DFT results

SrAlGeH [P3m1, No. 156] by DFT-LDA → calculated smallest valence-to-conduction band gap at the same k-point 1.346 eV
ordered Sc0.5Al0.5N [P4/mmm, No. 123], uniaxial strain ε = +3.6% along [110] by mBJ → calculated smallest valence-to-conduction band gap at the same k-point 1.679 eV
rocksalt barium telluride, under 3 GPa by GW (G₀W₀@PBE) → calculated smallest valence-to-conduction band gap at the same k-point 2.582 eV
zincblende zinc oxide, uniaxial ε_[001] = +2%, ε⊥ = 0 by GW (G₀W₀@PBE) → calculated smallest valence-to-conduction band gap at the same k-point 1.732 eV; vs experiment: unstrained ZnO (zinc blende, F-43m): band gap 3.27 eV
2H-silicon, applied [1-100]–[11-20] shear of +2.25% by GGA-PBEsol (remark: doubtful: the gap is so narrow that the bands may be crossed or inverted) → calculated smallest valence-to-conduction band gap at the same k-point 0.844 eV; vs experiment: unstrained Si (diamond, Fd-3m): smallest direct gap 3.4 eV (approximate)
wurtzite gallium nitride [P63mc, No. 186] by GW (G₀W₀@PBE) → calculated smallest valence-to-conduction band gap at the same k-point 3.130 eV; vs experiment: band gap 3.4 eV (wurtzite, at Γ)
rocksalt cesium iodide by HSE06@PBE → calculated smallest valence-to-conduction band gap at the same k-point 4.942 eV; vs experiment: CsI (Pm-3m): band gap 6.2 eV
rhombohedral aluminum carbide [R-3m, No. 166], uniaxial strain ε = +2.25% along [0001] by HSE06 hybrid DFT → calculated smallest valence-to-conduction band gap at the same k-point 2.910 eV
zincblende cadmium telluride by GGA-PBEsol → calculated smallest valence-to-conduction band gap at the same k-point 0.646 eV; vs experiment: band gap 1.44 eV (cubic, direct)
half-Heusler LiMgP by GW (G₀W₀@PBE) → calculated smallest valence-to-conduction band gap at the same k-point 3.453 eV
lead titanate (PbTiO3) [P4mm, No. 99], under 4 GPa by HSEsol → calculated smallest valence-to-conduction band gap at the same k-point 2.968 eV
AlBAs2 [R3m, No. 160] by DFT-LDA → calculated smallest valence-to-conduction band gap at the same k-point 0.582 eV